Simulation summary

| crystal | symmetry | lab value | method | result |
|---|---|---|---|---|
| Sb2Te | Cmcm | - | PBEsol with spin–orbit coupling | plasma energy 7.4 eV; root mean square Fermi speed 1.05 ×10⁶ m/s; states of both spins at Fermi level 0.56 per eV per atom; electron phonon coupling lambda 0.87; transport electron phonon coupling 0.99; phonon energy below which half of the transport coupling lies 10 meV |
| manganese gallium germanide (MnGaGe) | P4/nmm, No. 129 | - | DFT (PBEsol) | plasma energy (carriers by spin, each) 2.3 eV; states at Fermi level (carriers by spin, each) 0.35 per eV per atom; electron phonon coupling lambda (carriers by spin, each) 0.75; transport electron phonon coupling (carriers by spin, each) 0.86 |
| trigonal barium disilicide | P-3m1, No. 164 | - | r2SCAN meta-GGA | plasma energy 3.5 eV; root mean square Fermi speed 0.64 ×10⁶ m/s; states of both spins at Fermi level 0.28 per eV per atom; electron phonon coupling lambda 0.35; transport electron phonon coupling 0.35; phonon energy below which half of the transport coupling lies 22 meV |
| Ta3W intermetallic | P4/mmm, No. 123 | - | r2SCAN meta-GGA | plasma energy 8.2 eV; root mean square Fermi speed 0.67 ×10⁶ m/s; coupling weighted logarithmic mean phonon energy 14 meV; coupling weighted root mean square phonon energy 16 meV; lambda times mean square phonon energy 170 meV²; phonon energy below which half of lambda lies 15 meV |
| hafnium nickel copper silicide (HfNiCuSi2) | I-4m2, No. 119 | - | r2SCAN meta-GGA | plasma energy 4.4 eV; root mean square Fermi speed 0.64 ×10⁶ m/s; states of both spins at Fermi level 0.24 per eV per atom; electron phonon coupling lambda 0.19; transport electron phonon coupling 0.21; phonon energy below which half of the transport coupling lies 18 meV |
| divanadium hydride (V2H) | I41/amd, No. 141 | - | r2SCAN meta-GGA | plasma energy 5.2 eV; root mean square Fermi speed 0.37 ×10⁶ m/s; states of both spins at Fermi level 0.70 per eV per atom; electron phonon coupling lambda 0.67; transport electron phonon coupling 0.67; phonon energy below which half of the transport coupling lies 28 meV |
| barium tantalum oxide (Ba2TaO4) | I4/mmm, No. 139 | - | r2SCAN meta-GGA | plasma energy (a) 3.8 eV; plasma energy (c) 2.4 eV |
| lanthanum rhodium germanide (LaRh2Ge2) | I4/mmm, No. 139 | - | r2SCAN meta-GGA | plasma energy (a) 3.2 eV; plasma energy (c) 5.3 eV |
| lanthanum nickel silicide (LaNi4Si) | Cmmm, No. 65 | - | r2SCAN meta-GGA | plasma energy (a) 3.3 eV; plasma energy (b) 4.5 eV; plasma energy (c) 3.8 eV |
| α-titanium | P63/mmc, No. 194 | plasma energy = 2.52 eV (Drude fit by eye to infrared optical constants) | r2SCAN meta-GGA | plasma energy 3.9 eV; root mean square Fermi speed 0.36 ×10⁶ m/s; coupling weighted logarithmic mean phonon energy 17 meV; coupling weighted root mean square phonon energy 20 meV; lambda times mean square phonon energy 230 meV²; phonon energy below which half of lambda lies 17 meV |
| SrZnBi2 intermetallic | I4/mmm, No. 139 | - | PBEsol with spin–orbit coupling | plasma energy (a) 2.0 eV; plasma energy (c) 1.1 eV |
| La2MgGa7 intermetallic | P-4m2, No. 115 | - | r2SCAN meta-GGA | plasma energy 4.3 eV; root mean square Fermi speed 0.52 ×10⁶ m/s; states of both spins at Fermi level 0.53 per eV per atom; electron phonon coupling lambda 0.74; transport electron phonon coupling 0.75; phonon energy below which half of the transport coupling lies 11 meV |